Computed values

m-ZrO$_{2}$(0 1 0) surface, thickness t = 7.9 Å
functional: HSE06@PBE
theoretical smallest direct gap: 3.579 eV
experimental value: bulk ZrO2 (monoclinic, P21/c): smallest direct gap 5.3 eV (electron energy loss spectroscopy)